Calculated properties

crystal  symmetry  system  theory  remark  result  measured
lanthanum aluminum germanide  P6/mmm  at the lattice parameters of LaGaGe  PBEsol  -  (ρλ)_c 29.93 10⁻¹⁶ Ω m²  -
Mg<sub>2</sub>PbSrO<sub>2</sub>S<sub>2</sub>  P3m1  -  rVV10  -  VRH shear modulus G 27.68 GPa; Hill Young's modulus E<sub>H</sub> 72.62 GPa; C11 101.2 GPa; C12 47.14 GPa; C13 47.35 GPa  -
ZrPtPdZn  F-43m  -  rMS-RPBEl  -  ΔE<sub>f</sub> -0.80 eV/atom  -
InNb<sub>3</sub>  Pm-3n  at 12 gigapascals  PBEsol+DMFT  -  largest paramagnetic-state d-shell local moment at long times 0.173 μ_B; largest instantaneous d-shell magnetic moment 1.743 μ_B; ratio of the quasiparticle effective mass to the band mass 1.137  -
Zn<sub>2</sub>HgCdSe<sub>4</sub>  Cm  -1% [100] uniaxial strain  HSE06  -  longest Cd bond length in the first coordination shell 2.642 Å; mean lateral strain ε<sub>lat</sub> 0.326 %  -
CdLaMg<sub>4</sub>  P4/mmm  -  HISS  -  bulk elastic modulus 38 GPa  -
CuCsI<sub>2</sub>  P4/nmm  -  optB86b-vdW  -  volume 37.2 A^3/atom  -
HfZrNiS4  Cm  -  PBEsol  without LO-TO splitting  ω<sub>max</sub>(Γ) 388 1/cm  -
Al<sub>5</sub>Ru  P4/mmm  -  rMS-RPBEl  -  volume 15.7 A^3/atom  -
SnSiO<sub>4</sub>  Cmmm  -  LDA  -  volume 9.9 A^3/atom  -
PTO  R3m  at the lattice parameters of PbHfO<sub>3</sub>  r2SCAN  doubtful: two programs disagree under PBEsol; without LO-TO splitting  ω<sub>max</sub>(Γ) 599 1/cm  unstrained PbTiO3 (tetragonal, P4mm): highest zone-centre phonon = 794 cm⁻¹ (single crystal, A1(LO3) mode, Raman)
InZnPS  R3m  -  TASK  -  directionally averaged hole effective mass (harmonic mean) 0.292 m_0  -
AlHf<sub>2</sub>Si<sub>2</sub>  Immm  biaxially strained by -0.8% in the (010) plane  r2SCAN  -  unit cell dimension a 3.815 Å; b lattice parameter 5.605 Å; c lattice constant 7.693 Å; density 8.886 g cm⁻³; mean NN distance 2.552 Å; min. Hf–1NN distance 2.755 Å  -
Hg<sub>2</sub>Cd<sub>3</sub>Te<sub>5</sub>  R3m  -  PBEsol  -  wavenumber of the lowest-lying optical phonon at the Brillouin zone centre (negative if imaginary) 18.29 1/cm  -
Al<sub>3</sub>InN<sub>2</sub>As<sub>2</sub>  Cm  -  PBEsol  -  ΔE<sub>f</sub> -0.36 eV/atom  -
LaAgMg3In2  P-4m2  -  PBEsol+D3(BJ)  -  volume 23.2 A^3/atom  -
InRuZr<sub>2</sub>  P4/mmm  -  TM  -  DOS near E<sub>F</sub> (about ±0.2 eV) 0.793 states/eV per atom; average Fermi velocity 2.791 10⁵ m/s  -
La<sub>2</sub>CdSiO<sub>6</sub>  R-3  -  PBEsol  -  wavenumber of the lowest-lying optical phonon at the Brillouin zone centre (negative if imaginary) 91.59 1/cm; average electronic part of the relative permittivity 4.929; n<sub>∞</sub> (orientational average) 2.220; refractive index difference n<sub>e</sub> − n<sub>o</sub> -0.082  -
zinc selenide  R3m  -  r2SCAN  -  volume 22.7 A^3/atom  ZnSe (F-43m): volume = 22.55 Å³/atom (diffraction)
GaAl5SbAs5  P3m1  -  PBEsol  -  ΔE<sub>f</sub> -0.33 eV/atom  -
AuPSeS  P1  -  PET-OMAD-S+D3(BJ) (machine-learned potential)  -  bulk elastic modulus 37 GPa  -
NbIrCoAl  F-43m  -  HSE06  -  ΔE<sub>f</sub> -0.88 eV/atom  -
Cu<sub>6</sub>Ir<sub>2</sub>Hg<sub>3</sub>Mg  R3m  -  PBEsol  -  ΔE<sub>f</sub> 0.07 eV/atom  -
K2NiF4-type cesium tetrachlorocadmate  -  -  PBEsol  without LO-TO splitting  ω<sub>max</sub>(Γ) 235 1/cm  -
Rb<sub>2</sub>SeBr<sub>4</sub>  I4/mmm  under biaxial strain of +2% in the (110) plane, other dimensions fixed  evGW0@r²SCAN  -  calculated direct band gap 4.621 eV  -
W<sub>3</sub>Mo<sub>5</sub>  P4/mmm  -  r²SCAN+SOC  -  DOS near E<sub>F</sub> (about ±0.2 eV) 0.458 states/eV per atom  -
InAgMg<sub>2</sub>S<sub>4</sub>  I-42m  -  MACE-MPA-0 (machine-learned potential)  -  ΔE<sub>f</sub> -0.93 eV/atom  -
K<sub>2</sub>SeS  P6<sub>3</sub>mc  -  r²SCAN+D3(BJ)  -  ΔE<sub>f</sub> -1.15 eV/atom  -
ScMnAsO  P4/nmm  +1% biaxial strain in the (001) plane  HISS  -  DOS near E<sub>F</sub> (about ±0.2 eV) 0.133 states/eV per atom; spin polarization near E<sub>F</sub> 24.68 %; highest spin moment of any atom 4.470 μ_B; E<sub>strain</sub> 1.890 meV atom⁻¹; mean biaxial stress (tension positive) 1.727 GPa  -
Au4Se4Br3F  P1  -  PBEsol  -  volume 27.5 A^3/atom  -
BiLi<sub>2</sub>Rb  R-3m  -  PBEsol+D3(BJ)  -  volume 28.3 A^3/atom  -
AgAuCaGe<sub>2</sub>  I-4m2  -  PET-OMat-S (machine-learned potential)  -  VRH shear modulus G 22.08 GPa; Hill Young's modulus E<sub>H</sub> 59.73 GPa; C11 102.1 GPa; C12 35.40 GPa; C13 58.95 GPa; C33 104.1 GPa  -